Computed values

Crystal	Space group	System	observed	Method	Theoretical smallest direct gap [eV]
Sr2ZrTiO6	C2/m	-0.8% biaxial strain in the (001) plane	-	PBE0	5.014
K₂PtF₆	Fm3̄m	-	-	HSE06	4.969
hexagonal antiperovskite Ba₃NSb	-	-	-	HISS	1.748
orthorhombic LaTaO₄	-	(010) in-plane biaxial strain of -3.6%, no out-of-plane cell relaxation	-	LDA	3.423
zinc-blende MgSe	F4̄3m	(110) in-plane biaxial strain of +3%, no out-of-plane cell relaxation	unstrained MgSe (zinc blende, F-43m): band gap = 4.05 eV (300 K)	DD-r2SCANH	4.066
CdZnSeTe	P3m1	-	-	HSE06	1.091
AgLi₂LaP₂	P3̄m1	using the NaLi₂LaP₂ cell parameters	-	MGGAC	1.054
Ba3SrNb2O9	P-3m1	-	-	GW (G0W0@HSE06)	5.078
2H-SnS₂	-	+1.5% shear deformation between [11̄00] and [0001]	unstrained SnS2 (CdI2 type, P-3m1): smallest direct gap = 2.88 eV (single crystal, forbidden direct transitions, optical absorption)	RS-DDH	2.767
LuScB₂O₆	R3̄	-	-	HSE06	6.588
NaTaOCl₄	C2	-2.4% isotropic strain within the (100) plane	-	DD-RSH-CAM	5.204
alpha-Li₂O	-	(110) in-plane biaxial strain of +2.4%, no out-of-plane cell relaxation	-	r2SCANh	6.628
BaZrSe3	Pm-3m	-	-	HSE06	1.162
SrCu2O2	I41/amd	-	band gap = 3.2 eV (p-type)	B1WC	3.093
AlSb	F4̄3m	-	smallest direct gap = 2.22 eV (single crystal, 300 K, p-type, electroreflectance)	revPBE0	2.898
wolframite InTaO4	P2/c	+1% uniaxial strain along [010]	-	WC	3.832
ScInAl₂N₄	P4̄m2	(001) in-plane biaxial strain of +2.4%, no out-of-plane cell relaxation	-	HSEsol	2.936
Ta2O5	Pmmn	at 10 GPa	Ta2O5 (Amm2) at ambient pressure: band gap = 4.0 eV (powder, diffuse reflectance)	HSE06	4.273
BaB2PbO6	R-3	+3% biaxial strain in the (10-10) plane	-	r2SCAN	2.787
zinc-blende GaAs	-	+6.75% shear deformation between [001] and [110]	unstrained GaAs (zincblende, F-43m): band gap = 1.42 eV (300 K, spectroscopic ellipsometry)	PBEsol	0.204
BaSrBiSbO₆	R3	-	-	HSE06	4.033
KAl₂NbO₆	R3	-	-	DD-RSH-CAM	6.239
Ba₂Ta₂O₇	Cmcm	P = 20 GPa	-	HSE06	3.592
LaInO₃	P6₃/mmc	-2.4% isotropic strain within the (0001) plane	-	M06	4.319